NiCu (110) [Pm-3m] (11.8 Å film) was studied in EAM (force field), where its surface energy equals 2.39 J/m².
Within DFT-PBEsol, Sn2Pb3Ge5 [C2] is found to have a mean distance from Pb to its 4 nearest neighbours of 2.732 Å.
A molybdenum atom occupying a tungsten lattice site (Mo_W) in hexagonal WC (5.56% Mo) was studied in DFT-PBE, where its density of states within about 0.4 eV of the Fermi level equals 0.159 states/eV per atom.
Within DFT-r2SCAN, a two-dimensional (2D) nanosheet of WMoS3Se [Cm] (1 layer) is found to have a hole mass (harmonic mean over directions) of 0.514 m_e.
A two-dimensional (2D) nanosheet of BiPTa2O4S4 [Cm] (2 layers) was studied in PBE+D3(BJ), where its mean distance to the nearest neighbour equals 2.066 Å, its height between the outermost atoms equals 7.975 Å and its mean spacing of the layers equals 5.237 Å.
Within PET-OMat-S (machine-learned potential), PdP2 (001) [C2/c] (5.0 Å film) is found to have a surface energy of 1.25 J/m².
A boron atom occupying a fluorine lattice site (B_F) in Li2F [P-3m1] (1 in 9) was studied in SevenNet-0 (machine-learned potential), where its substitution energy equals 7.27 eV.
Within HSEsol, CdSiBi2 (110) [I-42d] (4.6 Å film) is found to have an ionization potential of 4.94 eV.
Within optB86b-vdW, neutral antisite germanium on the carbon sublattice (Ge_C) (site 2 of 2) in Si4C3Ge [Amm2] (32-atom cell) is found to have a density of states within about 0.4 eV of the Fermi level of 0.124 states/eV per atom.
Ti2TaWN2 [P4mm] was studied in PET-MAD-S 1.6 (machine-learned potential), where its volume equals 12.2 Å³ per atom.
Within DFT-r2SCAN, CoNiAs2 (11-20) [P-3m1] (5.4 Å film) is found to have a surface energy of 1.32 J/m².
SnSb2Te4 [R-3m] was studied in rev-vdW-DF2, where its calculated gap between filled and empty levels equals 0.085 eV.
A gallium atom occupying a tin lattice site (Ga_Sn) in SnCdSeTe [R3m] (1 in 7) was studied in DFT (LDA) (remark: doubtful: it includes the strain energy of another functional's geometry), where its substitution energy equals 0.11 eV.
Within DFT-PBE, neutral antisite tin on the germanium sublattice (Sn_Ge) (site 3 of 7) in SnGe7 [P3m1] (32-atom cell) is found to have a calculated gap between filled and empty levels of 0.091 eV.
A neutral vacant aluminum site (Va_Al) (next to 1 As and 3 Sb) in Al2Ga2AsPSb2 [Pm] (32-atom cell, from the pure elements) was studied in DFT-PBE, where its defect formation energy equals 1.67 eV.
InAlPAs (010) [Cc] (12.2 Å film) was studied in HSE06@PBE, where its calculated smallest direct gap equals 2.223 eV.
Within SevenNet-0 (machine-learned potential), AgCu4Al5 (010) [Cm] (6.1 Å film) is found to have a surface energy of 0.96 J/m².
CuPt-ordered Ga2AsSb [R3m] was studied in PBE+D3(BJ), where its density of states within about 0.4 eV of the Fermi level equals 0.045 states/eV per atom.
Within DFT-PBEsol, a nitrogen atom occupying an oxygen lattice site (N_O) (site 4 of 4) in YScSi2O7 [C2] (14.3% N) is found to have a net spin moment of the cell of 1 μB.
Li2SnN2 (11-20) [P-3m1] (6.5 Å film) was studied in DFT-r2SCAN, where its calculated band gap equals 1.13 eV.
Pb2TeSe [P4/mmm] was studied in GFN1-xTB (tight binding), where its volume equals 28.2 Å³ per atom.
Within SevenNet-0 (machine-learned potential), BaSrZr2O6 [Fm-3m] is found to have an energy of formation of -3.24 eV per atom.
A two-dimensional (2D) nanosheet of 1T-VS2 (2 layers) was studied in r2SCAN+D3(BJ), where its cleavage energy equals 0.52 J/m².
In2O3 [Pbcn] was studied in DFT-PBEsol, where its lattice constant a equals 7.977 Å, its lattice constant b equals 5.528 Å, its lattice constant c equals 5.615 Å, its density equals 7.448 g/cm³, its mean distance to the nearest neighbour equals 2.146 Å and its mean distance from In to its 6 nearest neighbours equals 2.199 Å. In the lab, In2O3 (Pbcn) shows a = 7.929, b = 5.482, c = 5.59 Å (powder, on the paper's own axes). In the lab, In2O3 (phase not stated) shows a density of 7.179 g/cm³ (cubic).
Within DFT-PBEsol, PbCl2-type CaF2 (010) (3.6 Å film) is found to have an electron affinity of 1.02 eV.
clinopyroxene MgGeO3 [C2/c] was studied in DFT-PBEsol, where its calculated band gap equals 2.29 eV. Experiment gives MgGeO3 (Pbca) an optical gap of 5.68 eV (polycrystal, 295 K, diffuse reflectance).
A neutral P-on-Al antisite (next to 3 P and 1 Sb) in Al2PSb [R3m] (28-atom cell) was studied in DFT-PBEsol, where its mean outward shift of the defect site's first shell of neighbours equals 0.046 Å and its largest shift of a host atom equals 0.128 Å.
Within DFT (LDA), a tellurium atom occupying a phosphorus lattice site (Te_P) in GaAl2PAs2 [Cm] (25% Te) is found to have a calculated widest gap near the Fermi level of 1.190 eV and a calculated gap between filled and empty levels of 0.000 eV.
MoO3 [P6/mmm] was studied in DFT-r2SCAN, where its bulk modulus equals 177 GPa.
A two-dimensional (2D) nanosheet of Ge2Sb2Se5 [P-3m1] (1 layer) was studied in rSCAN, where its calculated smallest direct gap equals 0.794 eV.
Within DFT-r2SCAN, rutile VO2 (100) (6.8 Å film) (remark: doubtful: it includes the strain energy of another functional's geometry) is found to have a surface energy of 0.80 J/m².
4H-ZnS (11-20) [P6_3mc] (9.6 Å film) was studied in RPBE, where its electron affinity equals 3.20 eV. When ZnS (phase not stated) is measured, the electron affinity is 4 eV.